Crystal & Space group & Case & Method & Remark & Calculated band gap [eV] & measured \\
\hline
tetragonal ScPt2Ag & I4/mmm & - & vdW-DF3-opt1 & - & 0.00 & - \\
cubic NaLi3TiS4 & P-43m & - & WC & - & 2.62 & - \\
orthorhombic ordered Mg0.5Zn0.5O & Cmmm & pressurized to 4.5 GPa & hybrid DFT (HSE06) & - & 3.85 & Mg0.5Zn0.5O (alloy): band gap 4.5 eV (film) \\
tetragonal BAl4As4Sb & I-4m2 & shear strain of +3% between the [100] and [001] directions & DFT (r2SCAN) & - & 0.55 & - \\
InAl4AsSb4 & R3m & - & rSCAN & - & 0.25 & - \\
rhombohedral BaPtAl2 & R-3m & - & hybrid DFT (HSE06) & - & 0.00 & - \\
SiGe7 & P-4m2 & -1% uniaxial strain along [110] & GFN1-xTB (tight binding) & doubtful: the gap is so narrow that the bands may be crossed or inverted & 0.03 & - \\
BeMgSe2 & C2 & - & DD-RSH-CAM & - & 4.34 & - \\
triclinic Nb2MoO8 & P1 & +2.4% biaxial strain parallel to (001) & optB86b-vdW & - & 2.24 & - \\
trigonal Pb2CdSe2Te & P-3m1 & - & DFT (r2SCAN) & - & 0.73 & - \\
monoclinic bismuth sulphide & P21/c & - & rVV10 & doubtful: it relaxed to a cell whose proportions differ from the given one's by over 8% & 0.49 & Bi2S3 (phase not stated): band gap 1.3 eV (direct, approximate) \\
Cu2Sb-type MnAlGe & P4/nmm & - & HSE12 & - & 0.00 & band gap 0 eV (metallic, no gap) \\
monoclinic Ca2MoO5 & C2 & pressurized to 6 GPa & DFT (r2SCAN) & - & 3.24 & - \\
trigonal Mg3Mn2HgSe6 & P3m1 & - & DFT (r2SCAN) & not the ground state & 0.86 & - \\
trigonal GeSi5C5Sn & P3m1 & - & rMS-RPBEl & - & 0.00 & - \\
trigonal Ga3N2As & P3m1 & - & hybrid DFT (HSE06) & - & 0.00 & - \\
rhombohedral CdLaAg2 & R-3m & - & TPSS & - & 0.00 & - \\
tetragonal CsK4CuO2S & P4/mmm & same cell size and shape as RbK4CuO2S & evGW0@r²SCAN & - & 2.86 & - \\
SrMoO4 & C2/c & on the lattice of HgMoO4 & AM05 & - & 3.02 & - \\
hexagonal ordered Mo0.75W0.25N & P-6m2 & uniaxial [11-20] strain of -0.8% & DFT (PBEsol) & - & 0.00 & - \\
NaBC & P63/mmc & +3% biaxial strain in the (0001) plane, other dimensions held & WC & - & 1.26 & - \\
orthorhombic BiAuOSe & Cmme & - & LDA (VWN) & - & 0.00 & - \\
LaPtI & P-3m1 & - & M06-SX & - & 1.41 & - \\
Cd2HgZn3S6 & P3m1 & +2% biaxial strain in the (10-10) plane & DFT (PBEsol) & - & 0.64 & - \\
Sr4As2ClBr & P2/m & -1% biaxial strain in the (100) plane & EV93 & - & 1.71 & - \\
orthorhombic FrK3I4 & Cmmm & - & PBEsol+SOC & - & 3.24 & - \\
tetragonal LiAgGa2S4 & I-42m & +2.4% biaxial strain parallel to (001) & evGW0@r²SCAN & - & 2.83 & - \\
monoclinic Li5TlO4 & P2/m & - & GW (G₀W₀@r²SCAN) & - & 3.76 & - \\
Ti4Si3GeSe4 & I-42m & on the lattice of Ti4Si3GeTe4 & DFT (LDA) & - & 0.00 & - \\
trigonal KLuSe2 & P-3m1 & +2% biaxial strain in (10-10), no Poisson relaxation & hybrid DFT (HSE06) & - & 2.93 & - \\
Mo6RhAl & Pm-3 & - & HSE12s & - & 0.00 & - \\
wurtzite MgSe & P63mc & +0.75% uniaxial strain along [1-100] & ωB97X & - & 8.00 & unstrained MgSe (zinc blende, F-43m): band gap 4.05 eV (300 K) \\